| Crystal | Symmetry | Case | Theory | Remark | Result | lab value |
|---|---|---|---|---|---|---|
| CdZnO2 | Cmc21 | (110) surface, 9.1 Å film | HSE06 | doubtful: the cells may differ in a second way, such as a distortion that only some of them made, so their differences needn't come from the stated change | nearest-neighbor distance averaged over all atoms 1.977 angstrom; vertical distance between the film's topmost and bottommost nuclei 8.511 angstrom; separation of the closest pair of atoms 1.857 angstrom | - |
| cubic BaZrO3 | Pm-3m | - | HSE06 | - | Voigt–Reuss–Hill shear modulus 101.8 GPa; VRH-averaged elastic modulus E 253.3 GPa; stiffness matrix element C11 321.1 GPa; stiffness matrix element C12 87.14 GPa; stiffness matrix element C44 92.77 GPa; Voigt-Reuss-Hill Poisson ratio ν_VRH 0.244 | shear modulus 97.2 GPa (polycrystal, 96% dense, 298 K), Young's modulus 240.5 GPa (polycrystal, 96% dense, 298 K), Poisson's ratio 0.31 |
| rhombohedral Bi2Se3 | - | Al on the Bi site, site fraction 1/14 | LDA | - | theoretical largest spacing between adjacent energy levels near the Fermi level 0.612 eV; theoretical E_LUMO − E_HOMO 0.612 eV | undoped Bi2Se3 (tetradymite, R-3m): band gap 0.27 eV (298 K) |
| Cu₂PtMn | I4/mmm | point defect Ga_Cu, 6.25% Ga substitution | r2SCAN | - | N(E) within ~0.4 eV of EF 0.330 states/eV per atom; spin polarization around the Fermi energy -15.58 %; total spin magnetic moment of the cell 34.09 μB; maximum spin magnetic moment on a single atom 4.052 μB | - |
| Zn₂Hg₂MgTe₅ | I4̄m2 | - | r2SCAN | - | length of lattice vector a 4.485 angstrom; lattice constant c 32.09 angstrom | - |
| Ga₂RhSr₆ | P31m | point defect V_Sr⁰ (12-fold site), 27-atom supercell, referenced to the pure elements | BEEF-vdW | doubtful: it includes the strain energy of another functional's geometry | formation energy E_f 1.11 eV | - |
| Al₃GaIn₂P₆ | C2 | point defect V_P⁰ (next to 2 Al and 2 In), 36 atoms per supercell | r2SCAN | - | mean outward relaxation of the nearest neighbours around the defect -0.139 angstrom; maximum change in position of a host atom 0.504 angstrom | - |
| InBa₃Se₄Cl | I4/mcm | - | r2SCAN | - | length of lattice vector a 8.606 angstrom; lattice constant c 15.21 angstrom | a = 8.536, c = 15.015 Å (153 K, diffraction) |
| WCs₂ClBr₅ | I4mm | point defect Wᵢ⁰, 36-atom supercell, referenced to the pure elements | HSE06 | doubtful: it includes the strain energy of another functional's geometry | formation energy E_f 2.87 eV | - |
| thortveitite-type In2Ge2O7 | C2/m | - | evGW0@r2SCAN | - | theoretical largest spacing between adjacent energy levels near the Fermi level 4.100 eV; theoretical E_LUMO − E_HOMO 4.100 eV | band gap 4.43 eV |
| MgC2 | P42/mnm | Nb substituting for Mg, 1 in 16 | PBEsol | doubtful: the result may have an error that comes from the set-up or the analysis | maximum spin magnetic moment on a single atom 0.431 μB | - |
| t-hafnia | - | - | PBEsol | - | B0 207 GPa | HfO2 (PbCl2 type, Pnma): bulk modulus 340 GPa |
| HgCdSTe | I2₁2₁2₁ | - | HSEsol | - | theoretical largest spacing between adjacent energy levels near the Fermi level 0.622 eV; theoretical E_LUMO − E_HOMO 0.622 eV | - |
| In₃CuAg₃ | P6₃/mmc | (0001) face, thickness t = 11.2 Å | HSEsol | - | N(E) within ~0.2 eV of EF 0.326 states/eV per atom | - |
| Zn₈Hg₂S₂Te₇Se | C2 | - | PBEsol | - | volume per atom 26.7 Å^3/atom | - |
| lithium indium diphosphate | P2₁ | point defect V_O⁰ (site 2 of 7), 44 atoms per supercell | DD-r2SCANH | - | theoretical largest spacing between adjacent energy levels near the Fermi level 7.503 eV; theoretical E_LUMO − E_HOMO 7.503 eV | - |